Simulation summary

Compound  Symmetry  System  Functional  Remark  Result  measured
Rb2U3O8(IO3)4  P-1, No. 2  -  r²SCAN  -  density 5.67 g/cm3; formation energy with respect to competing phases -22 meV/atom; cohesive energy per atom 4.53 eV/atom  -
Y2TaN3  C2/m, No. 12  -  r²SCAN  -  density 8.64 g/cm3; formation energy with respect to competing phases 92 meV/atom; cohesive energy per atom 6.76 eV/atom; DOS at the Fermi level 0.28 per eV per atom  -
MgTe3  Im-3m, No. 229  -  r2SCAN+rVV10  -  planar-surface α_s 17 %; −ε_1/ε_2 at 633 nm 7.33; R(633 nm) 93 %; light transmittance τ_v of a layer of thickness 10 nm under daylight illumination 71 %; absolute reflectance anisotropy between polarizations at 633 nm 0 points  -
TaNb4Te4  P-1, No. 2  -  r²SCAN  -  density 8.55 g/cm3; formation energy with respect to competing phases 37 meV/atom; cohesive energy per atom 5.17 eV/atom; DOS at the Fermi level 0.38 per eV per atom  -
Ti3GeN2  R3m, No. 160  -  r²SCAN  -  smallest principal value of the phonon-limited resistivity tensor at room temperature 45.25 micro-ohm cm; ratio of the largest to the smallest principal resistivity 1.22; electrical resistivity due to phonon scattering at 77 K, calculated with Ziman's formula and the r2SCAN functional 3.76 micro-ohm cm; phonon-limited temperature coefficient of resistivity α (r2SCAN, 300 K) 0.44 % per K; τ_Drude (300 K, r2SCAN) 9.2 fs; Drude plasma frequency calculated with r2SCAN 3.33 eV  -
Pt3Be4  I4/mmm  wavelength: 633, thickness: 10  r2SCAN+rVV10  -  planar-surface α_s 38 %; luminous transmittance T_lum at a film thickness of 10 nm 32 %; width of the spectral range with hyperbolic behavior 0.00 eV  -
SrPtP  I41md  -  r²SCAN  -  total magnetic moment per atom 0.00 μB/atom  -
Li3PrSb2  P-3m1, No. 164  -  r²SCAN  -  density 4.94 g/cm3; formation energy with respect to competing phases -22 meV/atom; DOS at the Fermi level 0.01 per eV per atom  -
Pb3MgO4  P63/m, No. 176  -  r²SCAN  -  E_f -1.64 eV/atom  -
TbAl4  Imma, No. 74  -  PBEsol, quasi-harmonic to first order  -  PBEsol mean coefficient of linear thermal expansion (CLTE) between 300 and 1000 K 14.8 ppm/°C; average linear thermal expansion coefficient at room temperature (PBEsol) 13.8 ppm/°C; GGA-PBEsol mean Grüneisen coefficient at room temperature 1.60; PBEsol thermal pressure coefficient at room temperature 3.25 MPa/K  -
SnOF2  Pnma, No. 62  -  r2SCAN+rVV10  -  total magnetic moment per atom 0.00 μB/atom  -
Zr5NiSb3  P63/mcm, No. 193  -  r²SCAN  -  electron group velocity at the Fermi surface 3.28 10⁵ m/s  -
lithium calcium germanate (Li2CaGeO4)  I-42m, No. 121  -  r²SCAN  -  E_f -2.45 eV/atom  -
Heusler LuPd2In  Fm-3m  -  r²SCAN  -  density 11.29 g/cm3; formation energy with respect to competing phases -46 meV/atom; cohesive energy per atom 4.62 eV/atom; DOS at the Fermi level 0.43 per eV per atom  -
Ca4AuIn3  Im-3m, No. 229  -  PBEsol  -  atomic volume 26.1 Å^3/atom  -
alpha-Ca3Al2N4  -  -  r²SCAN  -  E_f -1.34 eV/atom  -
NaBaSb  P-62m, No. 189  -  r2SCAN+rVV10  -  density 4.47 g/cm3; formation energy with respect to competing phases -80 meV/atom; cohesive energy per atom 3.12 eV/atom  -
Sc5Tl3  I4/mcm, No. 140  -  r²SCAN  -  electron group velocity at the Fermi surface 2.81 10⁵ m/s  -
Fe3CoN  Pm-3m, No. 221  -  r²SCAN  -  total magnetic moment per atom 1.98 μB/atom  -
NaF  P42/mcm  -  r2SCAN+rVV10  without LO-TO splitting  top zone-centre optical mode 391 1/cm  NaF (Fm-3m): highest zone-centre phonon = 250.5 cm⁻¹
Pd2SbPo  P-6m2, No. 187  -  r²SCAN  -  atomic volume 22.2 Å^3/atom  -
PbCdOCl2  P21/c, No. 14  -  r²SCAN  -  total magnetic moment per atom 0.00 μB/atom  -
LiBiCl4  I41/a  -  r2SCAN+rVV10  -  atomic volume 23.3 Å^3/atom  -
SrNiP  P-6m2, No. 187  -  anisotropic Eliashberg theory in PBEsol  -  superconducting critical temperature T_c (anisotropic Migdal–Eliashberg) 0.1 K  -